First-principles data

According to DFT (r2SCAN), NaLuCr2O8 (I-4, No. 82) has a volume of 11.6 Å³/atom.
According to r²SCAN+U, MgThI5Br (P1, No. 1) (spin-restricted) has a volume of 48.0 Å³/atom.
Experiment gives RbNbO3 (P-1) a volume of 17.24 Å³/atom (diffraction). At the DFT (r2SCAN) level, RbNbO3 (I4/mmm) shows a volume of 34.2 Å³/atom.
Measurements on Cs2PdF6 (Fm-3m) find a volume of 20.25 Å³/atom (diffraction). According to DFT (r2SCAN), Cs2PdF6 (Fm-3m, No. 225) has a volume of 20.3 Å³/atom.
At the DFT (r2SCAN) level, SrPdO3 (Pnma, No. 62) shows a volume of 12.4 Å³/atom.
According to r²SCAN+U, Ba3Fe2O7 (P3m1, No. 156) has a volume of 17.0 Å³/atom.
According to r²SCANh, cadmium pyrosulfate (P1, No. 1) has a volume of 14.1 Å³/atom.
At the DFT (r2SCAN) level, Tl2BeBr4 (P4_2/mcm, No. 132) shows a volume of 31.1 Å³/atom.
According to DFT (r2SCAN), Y2NiSn6 (Cmmm) has a volume of 24.2 Å³/atom.
At the DFT (r2SCAN) level, Hf6Co8Be15 (Fm-3m, No. 225) shows a volume of 11.2 Å³/atom.
According to DFT (r2SCAN), Mn2TaGa (Fm-3m) has a volume of 14.6 Å³/atom.
At the DFT (r2SCAN) level, WOsB2 (Pmc2_1, No. 26) shows a volume of 10.1 Å³/atom.
At the r²SCAN+U level, AgUF6 (P4_2/mcm, No. 132) shows a volume of 15.0 Å³/atom.
At the DFT (r2SCAN) level, Zr5Pt3 (P6_3/mcm, No. 193) shows a volume of 19.9 Å³/atom.
According to r²SCAN+D4, V2Pt3 (Cmcm, No. 63) has a volume of 14.3 Å³/atom.
As measured, Cs2HgI4 (P21) has a volume of 50.80 Å³/atom (diffraction). At the DFT (r2SCAN) level, caesium tetraiodomercurate (P2_1/m, No. 11) shows a volume of 50.4 Å³/atom.
According to DFT (r2SCAN), Li2PdC2 (Immm, No. 71) has a volume of 13.9 Å³/atom.
At the r²SCAN+rVV10 level, Sr2MgIrO6 (I4/m) shows a volume of 12.1 Å³/atom.
According to DFT (r2SCAN), calcium tetrahydroborate (Cm, No. 8) has a volume of 9.9 Å³/atom.
According to DFT (r2SCAN), Ti5Al2C3 MAX phase has a volume of 13.2 Å³/atom.
At the DFT (r2SCAN) level, V4Al (Immm) shows a volume of 14.1 Å³/atom.
According to DFT (r2SCAN), Fe3Mo5N8 (R3m, No. 160) has a volume of 9.8 Å³/atom.
According to DFT (r2SCAN), Ca3Ni9Zn4In2 (Cmmm, No. 65) has a volume of 15.6 Å³/atom.
According to DFT (r2SCAN), Mn5O6 (C2/m, No. 12) has a volume of 11.2 Å³/atom.
Measurements on EuTe (Fm-3m) find a volume of 35.68 Å³/atom (diffraction). According to DFT-PBE, europium monotelluride (P6_3/mmc, No. 194) has a volume of 35.4 Å³/atom.
As measured, Pt2Te3 (R-3m) has a volume of 23.54 Å³/atom (diffraction). According to optB86b-vdW, Pt2Te3 (R-3c, No. 167) has a volume of 25.1 Å³/atom.
According to DFT (r2SCAN), Mo5As4 (I4/m) has a volume of 16.9 Å³/atom.
According to DFT (r2SCAN), FeRuSb4 (P2/m) has a volume of 21.1 Å³/atom.
According to DFT (r2SCAN), Ta2BS2 (P-3m1, No. 164) has a volume of 17.1 Å³/atom.
According to r²SCAN+U, BaV(BO3)2 (R-3, No. 148) has a volume of 11.8 Å³/atom.
According to r²SCAN+rVV10, Pt3BrCl5 (P1, No. 1) has a volume of 23.2 Å³/atom.
According to r²SCAN+rVV10, Ni2Mn3V3O12 (P1, No. 1) has a volume of 9.8 Å³/atom.